{"compound": "ZnSnV2O8", "space_group": "C2/m", "method": "PBE0", "bandgap calculated with the PBE0 hybrid functional [eV]": 5.12}
{"compound": "−2%-strained GaN heterostructure with two AlN monolayers and then four GaN/AlN monolayer pairs, a top layer of HfN and indium in plane 2 of the channel", "method": "Our DFT code (LDA)", "remark": "planes in order from the GaN", "buckling of the flattest nitride plane [Å]": 0.58, "2DEG depth [Å]": 3.44}
{"compound": "Si-doped Ge(001) with +1.8% applied strain in Bi ambient (Δμ_Bi = −0.08 eV)", "method": "r2SCAN meta-GGA", "surface free energy [J/m²]": 0.386, "clearing chemical potential [eV]": -0.758, "avg. surface stress [N/m]": -0.205, "absolute chemical potential offset from the nearest phase boundary [eV]": 0.68, "segregation energy (E_segr) [eV]": 0.0765}
{"compound": "MoNi4", "space_group": "I4/m, #87", "method": "r²SCAN+rVV10", "D_calc [g cm⁻³]": 9.79, "energy above the convex hull of competing phases [meV per atom]": 6, "cohesive energy [eV atom⁻¹]": 5.17, "DOS at the Fermi level [per eV per atom]": 1.05}
{"compound": "Re10Ga11Si9", "space_group": "P2, #3", "method": "r2SCAN meta-GGA", "D_calc [g cm⁻³]": 11.66, "energy above the convex hull of competing phases [meV per atom]": 33, "cohesive energy [eV atom⁻¹]": 5.23, "DOS at the Fermi level [per eV per atom]": 0.16}
{"compound": "Na3ScCl6", "space_group": "P21/c", "method": "r²SCAN with spin-orbit coupling, ΔSCF scaled to measurement", "position of the A absorption band of Bi³⁺ [eV]": 3.75}
{"compound": "LuCu2Si2", "space_group": "I4/mmm", "system": "(103) surface", "method": "r2SCAN meta-GGA", "remark": "on (103), nearest to Cu and Si", "r2SCAN dissociative adsorption energy of NH3 (adjacent fragments) [eV]": -0.69}
{"compound": "ZnTe (dopant: Cu, doping density: 10^16.9/cm³, growth: 520 °C at anion share 1)", "method": "VASP (PBEsol)", "remark": "an upper limit", "log10 of the compensating charge density in e/cm³": 12}
{"compound": "(001)-oriented Ba2Rh3IrP4 surface", "space_group": "P-4m2, #115", "system": "another cut of the same face", "method": "r2SCAN meta-GGA", "surface energy γ [J/m²]": 0.84}
{"compound": "CaCN2", "space_group": "R-3m, #166", "method": "a hybrid's calculation of manganese's light (HSE06 ΔSCF on r²SCAN+U's structure, scaled to measurement)", "luminescence energy of divalent manganese [eV]": 1.91}
{"compound": "Si: the Si(001) surface with 1 O, 1 Si and 1 H added, structure d95415", "method": "Our DFT code (PBEsol)", "E − E_start [eV]": -0.28}
{"compound": "CaRu6P4", "space_group": "P-6m2, #187", "method": "r2SCAN meta-GGA", "magnetic moment per atom [μB per atom]": 0.00}
{"compound": "Sn-doped Ge(001) with +3.8% applied strain in Cl ambient (Δμ_Cl = −0.09 eV)", "method": "r2SCAN meta-GGA", "surface free energy [J/m²]": 0.308, "clearing chemical potential [eV]": -0.875, "avg. surface stress [N/m]": 0.00871, "absolute chemical potential offset from the nearest phase boundary [eV]": 0.080, "segregation energy (E_segr) [eV]": -0.169}
{"compound": "RhF3", "space_group": "R-3c, #167", "method": "r²SCAN, with faces that PET-OMat relaxed and DFT didn't", "energy of formation for a particle size of 5 nm, from surface slabs optimised solely by an ML potential [eV atom⁻¹]": -1.728}
{"compound": "TON-type SiO2 with 1 CF2 bridges", "method": "r²SCAN-D4", "H2O binding energy [kJ mol⁻¹]": 37.3, "D_calc [g cm⁻³]": 2.01}
{"compound": "Ba4NTe2F", "space_group": "P4mm", "method": "r²SCAN+rVV10", "magnetic moment per atom [μB per atom]": 0.00}
{"compound": "Ga-doped SiGe (47% Ge, [Ga] = 10^20.18 cm⁻³) grown at 900 °C", "method": "HSE (25% exact exchange in Si, 33% in Ge) defect energies in mass action", "base-10 logarithm of the hole concentration per cm³": 20.18, "log₁₀ of the solubility C_sol in cm⁻³": 20.24, "supersaturation (μ − μ_sat) [eV]": -0.0334}
{"compound": "ZrN on 1.8 nm HfO2 and 0.82 nm SiO2, cap plane with 1 Al and 1 Y", "method": "PBEsol interface lineup with HSE06 oxide band edges", "effective work function (EWF) [eV]": 3.41}
{"compound": "YSn2", "space_group": "Cmcm, #63", "method": "DFT (PBE)", "formation enthalpy [eV atom⁻¹]": -0.61, "measured": "formation enthalpy -194.5 kJ/mol, or -0.6721 eV/atom (direct isoperibol calorimetry)"}
{"compound": "Zr2N2Te", "space_group": "P-3m1, #164", "method": "r2SCAN meta-GGA", "magnetic moment per atom [μB per atom]": 0.00}
{"compound": "Rb2Cu9S6", "space_group": "Pm, #6", "method": "r2SCAN meta-GGA", "formation enthalpy [eV atom⁻¹]": -0.48}
{"compound": "aluminum-doped 4H-SiC with a doping concentration of 10^20 cm⁻³, grown at 2200 °C and anion share 0.5", "method": "VASP (PBEsol)", "base-10 logarithm of the hole concentration per cm³": 19.40, "acceptor energy level [eV]": 0.160, "log₁₀ of the solubility C_sol in cm⁻³": 20.63, "supersaturation (μ − μ_sat) [eV]": -0.622}
{"compound": "USb2O6", "space_group": "C2/m", "method": "r²SCAN+rVV10", "formation enthalpy [eV atom⁻¹]": -2.29}
{"compound": "cubic PbF2", "method": "r²SCAN+rVV10", "formation enthalpy [eV atom⁻¹]": -2.58, "measured": "formation enthalpy -161.6 kcal/mol (β, 298 K)"}